When unstrained GaAs (F-43m) is measured, the volume is 22.59 Å³/atom (diffraction). We ran r2SCAN on SC16 gallium arsenide (+3% uniaxial strain along [001]) and found that its mean atomic volume is 21.5 Å³ per atom.

We ran r2SCAN on Ag2CdSiTe4 in I-42m, #121 and found that its mean atomic volume is 31.6 Å³ per atom.

We ran AM05 on Na2Ga2SSe3 in C2, #5 and found that its mean atomic volume is 25.7 Å³ per atom.

We ran r2SCAN on BaSr2Bi2 in P-3m1 (remark: doubtful: two programs disagree under PBEsol) and found that its mean atomic volume is 44.8 Å³ per atom.

Measurements on FeAl (Pm-3m) find a volume of 12.32 Å³/atom (diffraction). We ran optB86b-vdW on FeAl in Pm-3m (remark: doubtful: the cell isn't fully relaxed) and found that its mean atomic volume is 11.6 Å³ per atom.

When La2Co8AlGa in Immm, #71 is calculated with SevenNet-l3i5 (machine-learned potential) (remark: doubtful: it relaxed to a cell whose proportions differ from the given one's by over 8%), the mean atomic volume is 14.9 Å³ per atom.

We ran PET-OMat-S (machine-learned potential) on EuAg3Ga in I4mm, #107 (remark: doubtful: it relaxed to a cell whose proportions differ from the given one's by over 8%) and found that its mean atomic volume is 22.5 Å³ per atom.

When TiGa in Cmcm, #63 is calculated with PBEsol, the mean atomic volume is 15.6 Å³ per atom.